* trigonal ordered Mg0.25Zn0.75O [P3m1], under biaxial strain of -3.6% in the (0001) plane: HSE06@PBE computed band gap 2.83 eV [experiment: Mg0.25Zn0.75O (alloy, wurtzite, P63mc): band gap 3.8 eV (film, 300 K, optical absorption)]
* monoclinic ordered Ge0.3Si0.7 [Cm], under biaxial strain of +1% in the (100) plane: LDA hole mass (harmonic mean over directions) 0.164 m_e